Compound, Space group, Case, Method, Remark, Result, lab value
monoclinic Sc2CuPdAl2, "C2/m, monoclinic", -, SevenNet-0 (machine-learned potential), -, volume 17 Å³ per atom, -
LiTiRhPb, F-43m, at 5 GPa, HSE06, -, computed smallest direct gap 2.064 eV, -
cubic Cs2SrSnCl6, "Fm-3m, cubic", -, vdW-DF-cx, -, computed band gap 3.6 eV, -
A7 P, R-3m, -, PBEsol, -, elastic Debye temperature 585.1 K, "P (Cmce): Debye temperature 306 K (single crystal, calorimetric, relaxation calorimetry)"
monoclinic Pb2Mg2SeSTe2, "Pm, monoclinic", -, PET-MAD-S 1.6 (machine-learned potential), -, energy of formation -0.9 eV per atom, -
hexagonal YN, "P63/mmc, hexagonal", +1.5% shear strain between [1-100] and [11-20], HSE06, -, computed smallest direct gap 1.977 eV, "unstrained YN (Fm-3m): smallest direct gap 1.45 eV (powder, optical absorption edge)"
orthorhombic Ta3In, "Cmmm, orthorhombic", -, r²SCAN, -, density 14.51 g/cm³; mean distance to the nearest neighbour 2.849 Å; lattice constant a 3.426 Å; lattice constant b 4.699 Å; lattice constant c 9.353 Å; mean distance from the Ta site to its 14 nearest neighbours 3.083 Å, -
triclinic AgSb2F12, "P-1, triclinic", -, HSE06+D3(BJ), -, computed band gap 0.0 eV, -
triclinic Sr5Ca3Ru2N8, "P1, triclinic", -, r²SCAN, -, volume 17 Å³ per atom, -
trigonal SrMgPCl, "P3m1, trigonal", -, mTASK, doubtful, hole mass (harmonic mean over directions) 0.680 m_e, -
trigonal Hf2WSe2Te4, "P3m1, trigonal", -, rVV10, -, density of states within about 0.2 eV of the Fermi level 0.309 states/eV per atom; shear modulus (Hill average) 22.62 GPa; Young's modulus (Hill average) 55.54 GPa; elastic constant C11 90.96 GPa; elastic constant C12 17.30 GPa; elastic constant C13 15.35 GPa, -
tetragonal AgAlTe2, "P-4m2, tetragonal", -, PBEsol, -, mean electron mass 0.09 electron masses, -